Calculated properties

crystal; space group; case; functional; remark; result; expt.
beta-Si3N4; P63/m; -2.25% uniaxial strain along [11-20]; MS1; -; calculated electronic band gap 4.9 eV; unstrained Si3N4 (amorphous): band gap = 5.0 eV (stoichiometric)
C3S2; Cmce; -; HSE06+D3; without LO-TO splitting; highest optical phonon frequency at Γ 2233 cm⁻¹; -
Cu3AsS4; I-42m; +2% uniaxial strain along [100]; MACE-MPA-0 (machine-learned potential); without LO-TO splitting; highest optical phonon frequency at Γ 286 cm⁻¹; -
CaCdGe; P4/nmm, no. 129; -; DFT-PBEsol; -; V/N 23 Å3/atom; -
D019 Fe3Sn; P63/mmc; -1% uniaxial strain along [1-100]; DFT-r2SCAN; -; lowest Γ-point phonon frequency excluding acoustic modes (imaginary reported as negative) 102.7 cm⁻¹; -
LaHgSi; I41md; -; PET-OMAD-S (machine-learned potential); -; V/N 24 Å3/atom; -
MgY2O4; Fd-3m, no. 227; -; r2SCAN+D3(BJ); -; static k value 12; -
HfTiPdCu; P4mm, no. 99; -; DFT-HSE06; -; calculated electronic band gap 0.0 eV; -
Hg3TeS2; C2; -; PET-OMat-S (machine-learned potential); -; "G_H 5.82 GPa; Young's modulus (Voigt–Reuss–Hill average) 13.82 GPa; ν_VRH 0.187; polycrystalline longitudinal sound velocity 1.462 km/s; v_t (polycrystal) 0.907 km/s; Debye temperature Θ_D from the average sound velocity 94.73 K"; -
RbNa2BiBr6; R3, no. 146; -; DFT-r2SCAN; -; V/N 35 Å3/atom; -
ordered Sc0.5Al0.25Ga0.25N; C2/m, no. 12; -; HISS; -; "v_t (polycrystal) 5.426 km/s; Debye temperature Θ_D from the average sound velocity 835.1 K"; -
Zn3NCl2I; Pm, no. 6; -; DFT-r2SCAN; -; E_form -0.8 eV atom⁻¹; -
Hf2SiS6; P-31m, no. 162; -; DFT (LDA); doubtful: it includes the strain energy of another functional's geometry; E_form -1.3 eV atom⁻¹; -
Ag2ZnHfTe4; I-4; -; DFT-HSE06; -; V/N 32 Å3/atom; -
ZrAs2O6F2; P-3m1, no. 164; -; DFT (LDA); doubtful: it relaxed to a cell whose proportions differ from the given one's by over 8%; V/N 14 Å3/atom; -
AuFe2Zn; P4/mmm, no. 123; -; r2SCAN+SOC; -; net magnetic moment μ 1.4 μ_B/atom; -
NaRbS; P42/mmc, no. 131; -; DFT-r2SCAN; -; m_e* 0.34 m_0; -
RbKIn2PbSn; Imm2, no. 44; -; BLYP; -; E_form -0.3 eV atom⁻¹; -
Cs2K2OAt2; I4/mmm, no. 139; -; DFT-r2SCAN; -; E_form -1.6 eV atom⁻¹; -
ordered MnS0.4Te0.6; R3m, no. 160; -; DFT-r2SCAN; not the ground state; "mass per unit volume 4.265 g/cm3; average nearest-neighbor distance ⟨d_NN⟩ 2.563 angstrom; a-axis lattice constant 4.282 angstrom; length of lattice vector c 53.08 angstrom; average Mn-site bond length (4 nearest neighbors) 2.641 angstrom"; -
Ti4GaSi; I422, no. 97; -; optB86b-vdW; -; density of states within about 0.2 eV of the Fermi energy 0.855 states/eV per atom; -
ordered Cd0.25Hg0.75S0.25Se0.75; Pm, no. 6; -; Stillinger-Weber (force field); -; "G_H 22.96 GPa; Young's modulus (Voigt–Reuss–Hill average) 60.52 GPa; highest zone-center phonon frequency of the computed cell 337.7 cm⁻¹; Cd4SSe3–Hg4SSe3 mixing energy (Pm endmembers as reference) -0.066 meV/atom; ν_VRH 0.318; polycrystalline longitudinal sound velocity 3.387 km/s"; -
Sr4SbAs3H4; Cm, no. 8; -; SevenNet-0+D3(BJ) (machine-learned potential); doubtful: it relaxed to a cell whose proportions differ from the given one's by over 8%; V/N 23 Å3/atom; -
Ta2W2CN3; P3m1, no. 156; -; DFT-HSE06; -; calculated electronic band gap 0.0 eV; -
rock-salt PbTe; Fm-3m, no. 225; uniaxial strain ∥ [111]: +2.4%; SG4; without LO-TO splitting; highest optical phonon frequency at Γ 53 cm⁻¹; unstrained PbTe (rock salt, Fm-3m): highest zone-centre phonon = 18 cm⁻¹ (5 K, optical spectroscopy)
InBN2; P-4m2, no. 115; -; DFT-PBEsol; -; m_e* 0.16 m_0; -
CoNiGa2; P4/mmm; -; DFT-r2SCAN; -; "a-axis lattice constant 4.023 angstrom; length of lattice vector c 2.937 angstrom; mass per unit volume 8.984 g/cm3; average nearest-neighbor distance ⟨d_NN⟩ 2.490 angstrom; mean bond length at the Ga site for 8-fold coordination 2.490 angstrom"; -
B2NAs; Pmn21, no. 31; -; DFT-HSE06; doubtful: it includes the strain energy of another functional's geometry; E_form 0.0 eV atom⁻¹; -
Ca4TeSF4; C2/m, no. 12; -; DFT-r2SCAN; without LO-TO splitting; highest optical phonon frequency at Γ 350 cm⁻¹; -
Cu3AsTe2Se2; C2, no. 5; +3% strain along the [001] axis, no transverse cell relaxation; DFT-PBEsol; -; lowest Γ-point phonon frequency excluding acoustic modes (imaginary reported as negative) 58.89 cm⁻¹; -
WTiMo2Te8; Pmm2, no. 25; under 0.5 GPa; r2SCAN+rVV10; -; lowest Γ-point phonon frequency excluding acoustic modes (imaginary reported as negative) 24.92 cm⁻¹; -
BaAg2SiSe4; I222; -; SCAN; doubtful: it includes the strain energy of another functional's geometry; E_form -0.9 eV atom⁻¹; -